First-principles data

HSE gives tetragonal N2NbTi2W (space group No. 99) a calculated band gap of 0.00 eV.
MN12-SX predicts that tetragonal CuIr (space group No. 129) has a calculated band gap of 0.00 eV.
HSE predicts that TaHf2W3 (space group P4/mmm) has a calculated band gap of 0.00 eV.
GAM gives rhombohedral Bi2PbS4 (space group No. 166) a calculated band gap of 1.12 eV.
GGA-PBEsol predicts that Te (space group P3121) (+3% shear strain between [0001] and [1-100]) (remark: doubtful: it relaxed to a cell whose proportions differ from the given one's by over 8%) has a calculated band gap of 0.00 eV. As measured, unstrained Te (P3221) has a band gap of 0.33 eV.
GGA-PBEsol predicts that tetragonal AsBSi2 (space group No. 122) (+1.5% biaxial strain in (001), no Poisson relaxation) has a calculated band gap of 0.00 eV.
HSE gives tetragonal GeS2 (space group No. 122) (at 2 gigapascals) a calculated band gap of 3.46 eV. In the lab, GeS2 (phase not stated) at ambient pressure shows a band gap of 3.4 eV.
HSE predicts that Zn4AuCu (space group P4/mmm) has a calculated band gap of 0.00 eV.
HSE gives Ca2AlNO2 (space group Cmc21) a calculated band gap of 3.55 eV.
evGW0@r2SCAN gives NaScRuH6 (space group F-43m) (on the lattice of NaYRuH6) a calculated band gap of 3.73 eV.
MN12-SX predicts that orthorhombic Ca2MgS3 (space group No. 71) has a calculated band gap of 3.75 eV.
HSE predicts that cubic IrMoTiZr (space group No. 216) has a calculated band gap of 0.00 eV.